Computed values

When KTaO3 (Pm-3m) is calculated with DFT-r2SCAN, the pressure coefficient dν/dP of the highest optical mode at Γ is 5.97 cm⁻¹ per GPa, the mode Grüneisen parameter of the highest-frequency zone-center phonon is 2.36, the lowest mode Grüneisen parameter among Γ-point phonons above 50 cm⁻¹ is -0.88, the hydrostatic bulk modulus is 209 GPa and the maximum zone-center phonon frequency without the nonanalytic correction is 530 cm^-1. Experiment gives KTaO3 (Pm-3m) a highest zone-centre phonon of 546 cm⁻¹ (single crystal, 300 K, hyper-Raman scattering).
We ran r2SCAN+rVV10 on BiCl3 (#194) and found that its total magnetic moment per atom is 0.0 μ_B/atom.
We ran r2SCAN+U on rhombohedral FeLaO3 and found that its max. atomic moment is 3.92 Bohr magnetons, its μ_0M_s is 0.00 T and its energy of the lowest non-ferromagnetic order relative to the ferromagnetic state is -252 meV per magnetic atom. Experimentally, FeLaO3 (Pnma) has an ordered moment of 4.4 μB (for Fe, 110 K, neutron powder diffraction) and a saturation magnetisation of 0.008294 T (weak ferromagnetism of canted antiferromagnet).
When WKRbO4 (#8) is calculated with DFT-r2SCAN, the total magnetic moment per atom is 0.0 μ_B/atom.
We ran r2SCAN+U on CoLi2F5 (#12) and found that its calculated E_g (direct) is 2.47 eV.
We ran DFT-r2SCAN on TiBaSi3O9 (#188) and found that its average volume per atom is 13 Å^3/atom. When TiBaSi3O9 (P-6c2) is measured, the volume is 13.31 Å³/atom (diffraction).
We ran r2SCAN+rVV10 on In3Se2Cl5 (#146) and found that its calculated E_g is 2.4 eV.
When Al3BC (#194) is calculated with r2SCAN+rVV10, the average volume per atom is 12 Å^3/atom.